{"formula": "rhombohedral NaHoS₂", "sg": "R3̄m", "lab value": "volume 22.39 Å³/atom (293 K, diffraction)", "xc": "DFT-r2SCAN", "remark": "not the ground state", "V/N [Å3/atom]": 22.4}
{"formula": "rhombohedral Ba₂PdS", "sg": "R3̄m", "xc": "DFT-HSE06", "V/N [Å3/atom]": 33.9}
{"formula": "cubic Cu₂CoSn", "sg": "F4̄3m", "xc": "BEEF-vdW", "V/N [Å3/atom]": 14.0}
{"formula": "GdGa2Sb", "sg": "P4/mmm", "xc": "DFT-HSE06", "density of states N(E) averaged over approximately E_F ± 0.2 eV [states/eV per atom]": 0.269, "spin polarization around the Fermi energy [%]": -13.67, "maximum local spin moment [μB]": 6.902}
{"formula": "tetragonal Rh₂MnIn", "sg": "P4/mmm", "case": "spins up-up-down", "xc": "WC", "magnetic moment per atom [Bohr magnetons per atom]": 0.39}
{"formula": "tetragonal Rh₃Ni₃Ru₂Al₈", "sg": "P4/mmm", "case": "+0.5% biaxial strain in the (001) plane", "xc": "HISS", "V/N [Å3/atom]": 12.5}
{"formula": "Ga2Al4P5As", "sg": "P3m1", "case": "-4.5% biaxial strain in the (0001) plane", "xc": "DFT-HSE06", "ε_⊥ (normal to the (0001) plane) [%]": 2.323}
{"formula": "hexagonal Mn₆ZnGe", "sg": "P6̄m2", "xc": "DFT-r2SCAN", "formation energy per atom [eV/atom]": -0.03}
{"formula": "rhombohedral LaTlSe₂", "sg": "R3̄m", "xc": "DFT-HSE06", "calculated energy gap [eV]": 2.22}
{"formula": "cubic Mo₂CoNiSi₂", "sg": "F4̄3m", "xc": "PET-OMat-S (machine-learned potential)", "lowest ω_opt(Γ) (< 0 if imaginary) [1/cm]": 66.22}
{"formula": "tetragonal GePbC", "sg": "I4₁md", "xc": "r2SCAN+SOC", "density of states N(E) averaged over approximately E_F ± 0.2 eV [states/eV per atom]": 0.469}
{"formula": "Nb9AsO25", "sg": "P4/n", "case": "-3% uniaxial strain along [110]", "xc": "PET-MAD-S 1.6 (machine-learned potential)", "E_strained − E_unstrained [meV per atom]": 7.568, "applied uniaxial stress (σ > 0 for tension) [GPa]": -5.789}
{"formula": "monoclinic Cu₂SiS₃", "sg": "Cc", "case": "at 2.5 GPa", "xc": "PET-OMat-S+D3(BJ) (machine-learned potential)", "V/N [Å3/atom]": 16.6}
{"formula": "orthorhombic V₇W₅", "sg": "Cmmm", "xc": "DFT-r2SCAN", "density of states N(E) averaged over approximately E_F ± 0.4 eV [states/eV per atom]": 1.017}
{"formula": "tetragonal TiRh₄Zn₂Ge", "sg": "P4/mmm", "case": "-2% biaxial strain in the (001) plane", "xc": "DFT-r2SCAN", "remark": "doubtful", "E_strained − E_unstrained [meV per atom]": 7.153}
{"formula": "tetragonal Y₂AgCd", "sg": "P4/mmm", "case": "+3.6% biaxial strain in the (001) plane, other dimensions held", "xc": "DFT-r2SCAN", "density of states N(E) averaged over approximately E_F ± 0.2 eV [states/eV per atom]": 0.719, "mean Fermi velocity ⟨v_F⟩ [10⁵ m/s]": 4.076, "E_strained − E_unstrained [meV per atom]": 27.66, "average of the two in-plane principal stresses (tension taken as positive) [GPa]": 4.627}
{"formula": "rhombohedral sodium chloride", "sg": "R3m", "lab value": "NaCl (Fm-3m): volume 22.19 Å³/atom (diffraction)", "xc": "DFT-PBEsol", "V/N [Å3/atom]": 29.3}
{"formula": "monoclinic C₂N₄O₄Se₃", "sg": "C2/c", "case": "on the lattice of C2N4O4S3", "xc": "r2SCAN+D3(BJ)", "nearest-neighbor distance averaged over all atoms [Å]": 1.441, "mean distance between the selenium site and the 2 closest atoms [Å]": 1.778}
{"formula": "tetragonal TiMo₅Ge₂", "sg": "P4̄m2", "case": "at 12 GPa", "xc": "DFT-r2SCAN", "density of states N(E) averaged over approximately E_F ± 0.2 eV [states/eV per atom]": 0.421}
{"formula": "triclinic C₁₆H₃₀Si₂", "sg": "P1̄", "case": "at 2 GPa", "xc": "r2SCAN+D3(BJ)", "remark": "without LO-TO splitting", "top zone-centre optical mode [1/cm]": 3162}
{"formula": "orthorhombic Sc₂Si₃", "sg": "Immm", "xc": "DFT-PBEsol", "formation energy per atom [eV/atom]": -0.75}
{"formula": "triclinic Mg₃Zr₂TaZn₃Sn₃", "sg": "P1̄", "case": "P-1 order with 44% unlike pairs", "xc": "DFT-HSE06", "remark": "doubtful: it includes the strain energy of another functional's geometry", "energy measured from that of the P1̄ ordering with an unlike-pair fraction of 67% [meV per atom]": -4.174}
{"formula": "orthorhombic Hf₂Nb₃MoN₆", "sg": "Amm2", "case": "-3% biaxial strain in the (001) plane", "xc": "MS-PBEl", "density of states N(E) averaged over approximately E_F ± 0.4 eV [states/eV per atom]": 0.335}
{"formula": "tetragonal Hf₂TaGe₂", "sg": "P4/mbm", "xc": "DFT-PBEsol", "density of states N(E) averaged over approximately E_F ± 0.2 eV [states/eV per atom]": 0.385, "Hill shear modulus [GPa]": 103.5, "isotropic Young's modulus in the Voigt–Reuss–Hill (VRH) scheme [GPa]": 257.1, "elastic stiffness constant C11 [GPa]": 312.6, "elastic stiffness constant C12 [GPa]": 101.6, "elastic stiffness constant C13 [GPa]": 110.6}